crystal & space group & case & method & theoretical smallest direct gap [eV] & experiment \\
\hline
GeO$_{8}$SiZr$_{2}$ & I-4 & - & PBEsol & 4.243 & - \\
GaAlB2N4 & Amm2 & +2% uniaxial strain along [100] & GW (G0W0@PBE) & 4.476 & - \\
LaTaO4 & Cmc21 & +4.5% shear strain between [100] and [010] & PBEsol & 3.401 & - \\
In$_{2}$LaO$_{6}$Sc & R32 & - & HSE06 & 4.464 & - \\
MoSe$_{4}$Te$_{4}$W$_{3}$ & Pmm2 & uniaxial [001] strain of +2% & r2SCAN & 0.926 & - \\
Al$_{3}$B$_{5}$N$_{8}$ & Pmm2 & - & PBE0@PBE & 4.820 & - \\
γ-InSe & R3m & - & optB86b-vdW & 0.226 & smallest direct gap = 1.35 eV (rhombohedral) \\
NbO$_{5}$Ta & Pmn2$_{1}$ & -0.75% equibiaxial strain in (010) & HSE06@PBE & 4.779 & - \\
Al$_{2}$GaN$_{3}$ & P3m1 & -2% equibiaxial strain in (0001) & GLLB-SC & 4.499 & Al2GaN3 (alloy, P63mc): band gap = 4.87 eV (film, optical transmittance and reflectance) \\
Al$_{3}$AsNP & P3m1 & uniaxial [0001] strain of -2.4% & HSE06 & 0.305 & - \\
Sb4Se3SI4 & Pm & - & LDA & 1.285 & - \\
Pt$_{2}$S$_{8}$SnZr & P2 & - & HSEsol & 2.001 & - \\
ordered W$_{0.5}$Mo$_{0.5}$S$_{2}$ & P-6m2 & - & r2SCAN & 1.708 & W0.5Mo0.5S2 (alloy, P63/mmc): smallest direct gap = 1.92 eV (80 K, reflectance) \\
CaSO$_{4}$ (calcium sulfate) & F-43m & uniaxial [111] strain of -1% & PBEsol+D3(BJ) & 5.462 & - \\
KLaNBr & R3m & -0.8% biaxial strain in the (11-20) plane & AM05 & 2.626 & - \\
ordered Mg$_{0.5}$Zn$_{0.5}$Se & P3m1 & - & PBE0@PBE & 3.389 & - \\
BaBiBrO$_{2}$ & I4mm & uniaxial [110] strain of -1% & HSE06@PBE & 3.730 & - \\
HfSn2SiO8 & Cmmm & - & revTPSS & 2.161 & - \\
stishovite (SiO2) & P42/mnm & - & B3LYP & 7.456 & optical gap = 8.75 eV (single crystal, 290 K, optical absorption threshold) \\
ordered In$_{0.75}$Ga$_{0.25}$P & P-43m & - & HSE06@PBE & 1.558 & In0.75Ga0.25P (P63mc): band gap = 1.6 eV (nanostructure, 10 K, photoluminescence assigned to band-to-band emission) \\
ordered Sn$_{0.125}$Ge$_{0.125}$Si$_{0.75}$ & R3m & - & HSE06 & 0.757 & - \\
OSeZr & F-43m & keeping the ZrOS lattice & TASK & 2.390 & - \\
Ge$_{2}$MgO$_{6}$Zn & C2/c & keeping the MgZnSi$_{2}$O$_{6}$ lattice & r2SCAN & 3.519 & - \\
Ga2Se3 & P61 & on the lattice of In2Se3 & HSE06@PBE & 1.782 & unstrained Ga2Se3 (α, sphalerite, F-43m): smallest direct gap = 2.1 eV \\